Calculated properties

Task: estimate the DFT (PBE) result for CsCl-type TlCl.
Answer: frequency of the highest optical mode at Γ with LO–TO splitting 147 1/cm and longitudinal-optical (LO) phonon frequency at the Brillouin zone center 147 1/cm
In experiments on it, the zone-centre LO phonon is 158 cm⁻¹ (infrared reflectivity oscillator fit).

Task: estimate the PBE+D3 result for LuMnO3 (space group P6_3cm).
Answer: enthalpy of formation -2.69 eV per atom

Q: What does BEEF-vdW give for monoclinic TaNi3?
A: The site-resolved spin magnetic moment of Ni is 0.00 μB.

Task: estimate the r2SCAN0 result for TlPbI3 (space group Cmcm).
Answer: lattice parameter along the a axis 4.659 Å, lattice constant b 15.257 Å and c-axis length 11.860 Å
Experiment gives it a = 4.622, b = 14.871, c = 11.814 Å (295 K, powder X-ray diffraction, on the paper's own axes).